| Formula | Symmetry | Case | Method | Remark | Result | experimental value |
|---|---|---|---|---|---|---|
| CuSO4 | Pnma | - | DFT-LDA | of the electrons alone, at long wavelengths | refractive index 3.43; birefringence 0.562 | refractive index = 1.733 (at 589 nm, 298 K) |
| celestine (SrSO4) | Pnma | on the r2SCAN structure | HSE | on the structure from r²SCAN, of the electrons alone, at long wavelengths | refractive index 1.62; birefringence 0.0105 | refractive index = 1.622 (celestine), size of the birefringence = 0.009 (celestine, at 589 nm, gamma minus alpha) |
| triclinic zinc molybdenum oxide (ZnMoO4) | P-1 | - | HSE06+D3 | D3 may have made this false; of the electrons alone, at long wavelengths | refractive index 1.82; birefringence 0.0495 | - |
| β-silver orthomolybdate | - | at the r2SCAN+D4 geometry | r²SCAN | of the electrons alone, at long wavelengths | refractive index 2.21; birefringence 0.000 | - |
| rock-salt lead monoselenide | - | - | r2SCANh | of the electrons alone, at long wavelengths | refractive index 3.97; birefringence 0.000 | refractive index = 4.59 (at 3000 nm, average of several specimens, reflection) |
| Bi2Mo2O9 | P21/c | - | GGA-PBE | of the electrons alone, at long wavelengths | refractive index 2.28; birefringence 0.0420 | - |
| scheelite-type barium tungsten oxide | I41/a | using the r²SCAN-relaxed structure | r2SCAN with independent particles and HSE06's gap, at 589 nm | - | refractive index 1.91; birefringence 0.0220 | refractive index = 1.84 |
| orthorhombic gadolinium ferrite | - | - | revPBE | of the electrons alone, at long wavelengths | refractive index 3.21; birefringence 0.137 | - |
| scheelite-type potassium metaperiodate | - | lattice parameters and atomic positions from r2SCAN+rVV10 | r²SCAN | of the electrons alone, at long wavelengths | refractive index 1.65; birefringence 0.0346 | refractive index = 1.6205 (tetragonal, at 589 nm) |
| weissbergite (TlSbS2) | P-1 | - | r2SCANh | of the electrons alone, at long wavelengths | refractive index 2.80; birefringence 0.601 | - |
| cubic europous fluoride | - | - | PBEsol+U | of the electrons alone, at long wavelengths, on the crystal relaxed again in that | refractive index 1.58 | refractive index = 1.555 (fluorite) |
| orthorhombic caesium lead bromide | - | - | GGA-PBE | of the electrons alone, at long wavelengths | refractive index 2.06; birefringence 0.0240 | - |
| NaI | Fm-3m | - | r2SCANh | of the electrons alone, at long wavelengths | refractive index 1.76; birefringence 0.000 | refractive index = 1.85 (298 K, Tl-activated) |
| BaEr2ZnO5 | Pnma | - | HSE06+D3 | of the electrons alone, at long wavelengths | refractive index 1.99; birefringence 0.0148 | - |
| chalcopyrite AgGaS2 | I-42d | - | GGA-PBE | of the electrons alone, at long wavelengths | refractive index 2.70; birefringence 0.0354 | refractive index = 2.4 (chalcopyrite, mid-infrared), size of the birefringence = 0.053 (single crystal, negative uniaxial) |
| rock-salt barium monoselenide | Fm-3m | lattice parameters and atomic positions from r2SCAN+rVV10 | r2SCAN+rVV10 with independent particles and G0W0's gap, at 589 nm | - | refractive index 2.18; birefringence 0.000 | refractive index = 2.26 (at 589 nm) |